First-principles data

DFT-HSE06 gives a (100)-oriented surface of Ba3Ge4 (space group Immm) (8.5 Å thick film) a work function Φ of 2.72 eV.
r2SCAN+rVV10 gives a (100)-oriented surface of ScNi2B2C (space group I4/mmm) (5.0 Å thick film) a work function Φ of 4.32 eV.
DFT (LDA) predicts that a (010)-oriented surface of Sc3PTe (space group P21/m) (3.9 Å thick film) has a work function Φ of 3.69 eV.
BLYP gives a (110)-oriented surface of La2O (space group P4/mmm) (12.8 Å thick film) a work function Φ of 1.22 eV.
DFT-r2SCAN gives the (010) surface of Ta4W3 (space group Cm) (8.0 Å film) a work function Φ of 3.99 eV.
mBEEF gives a (010)-oriented surface of TiCoNi4Al4 (space group Cm) (6.1 Å thick film) a work function Φ of 4.84 eV.
DFT-r2SCAN gives a (010)-oriented surface of Y6N5F (space group C2/m) (10.3 Å thick film) a work function Φ of 2.97 eV.
r2SCAN+rVV10 predicts that a (110)-oriented surface of Ti5Ni3 (space group P4/mmm) (4.2 Å thick film) has a work function Φ of 4.01 eV.
DFT-PBEsol predicts that a (001)-oriented surface of Zr2TiRh3 (space group Immm) (21.9 Å thick film) has a work function Φ of 3.89 eV.
LDA+SOC predicts that a (001)-oriented surface of Hf2N (space group Pnnm) (8.0 Å thick film) has a work function Φ of 3.53 eV.
DFT-HSE06 predicts that the (101) surface of Ag7Cu3 (space group P4/mmm) (8.4 Å film) has a work function Φ of 4.13 eV.
DFT-PBEsol gives the (10-10) surface of HfPdAs (space group P-62m) (11.5 Å film) a work function Φ of 3.82 eV.
DFT-PBEsol predicts that a (010)-oriented surface of Mg2ZnSi (space group Amm2) (5.8 Å thick film) has a work function Φ of 4.11 eV.
r2SCAN+SOC predicts that a (010)-oriented surface of CaY3Bi4 (space group P2/c) (8.8 Å thick film) has a work function Φ of 4.03 eV.
HSE12s+SOC gives a (100)-oriented surface of BaRh2GeP (space group I4mm) (6.0 Å thick film) a work function Φ of 3.35 eV.
r2SCAN+D4 gives a (100)-oriented surface of RbCuFCl2 (space group I4/mcm) (14.6 Å thick film) a work function Φ of 6.33 eV.
DFT-PBEsol predicts that a (110)-oriented surface of FeN4 (space group P-1) (5.3 Å thick film) has a work function Φ of 5.59 eV.
DFT (LDA) predicts that a (001)-oriented film of BaCuSe2 (about 9 Å thick, orientation given in the ordered crystal's axes, with sulfur in place of the outermost selenium) has a work function Φ of 4.75 eV.
PBEsol+SOC predicts that a (100)-oriented surface of CoPdSi (space group P4/nmm) (3.5 Å thick film) has a work function Φ of 4.80 eV.
DFT-HSE06 gives a (110)-oriented film of BaZn (~11 Å thick, outermost Ba replaced by Ca) (remark: doubtful) a work function Φ of 2.98 eV.
DFT-r2SCAN predicts that a (110)-oriented surface of Co2CuAl3 (space group P4/mmm) (10.0 Å thick film) has a work function Φ of 4.88 eV.
DFT (LDA) gives the (010) surface of V3B4 (space group Immm) (6.0 Å film) a work function Φ of 4.87 eV.
HISS predicts that a (001)-oriented surface of MoRh2 (space group Pnma) (8.2 Å thick film) has a work function Φ of 4.23 eV.
DFT-HSE06 predicts that a (010)-oriented surface of Au7Ag5 (space group C2/m) (8.6 Å thick film) has a work function Φ of 4.60 eV.
TM predicts that the (100) surface of Zr5Ru (space group C2/m) (5.1 Å film) has a work function Φ of 3.62 eV.
DFT-PBEsol predicts that a (10-10)-oriented surface of MgGdAg (space group P-62m) (13.2 Å thick film) (remark: not the ground state) has a work function Φ of 3.17 eV.
DFT-r2SCAN predicts that a (111)-oriented surface of fcc Pd (8.9 Å thick film) has a work function Φ of 5.29 eV. Experiment gives the (111) surface of Pd (Fm-3m) a work function of 5.44 eV ((111) face).
DFT-PBEsol gives a (100)-oriented surface of Zn2InAl2 (space group I4/mmm) (4.0 Å thick film) a work function Φ of 4.31 eV.
DFT-HSE06 predicts that a (100)-oriented surface of CaRhCoP2 (space group I-4m2) (5.8 Å thick film) (remark: doubtful) has a work function Φ of 4.03 eV.
DFT-r2SCAN predicts that a (110)-oriented surface of ordered CoGa0.8Al0.2 (space group P4/mmm) (6.0 Å thick film) has a work function Φ of 4.90 eV.
rev-vdW-DF2 gives a (11-20)-oriented surface of ordered Hf2CSi0.5Ge0.5 (space group P-6m2) (8.1 Å thick film) a work function Φ of 3.59 eV.
optB86b-vdW gives a 2D sheet of WSnS4 (space group Pmmn) (number of layers: 4) a work function Φ of 6.06 eV.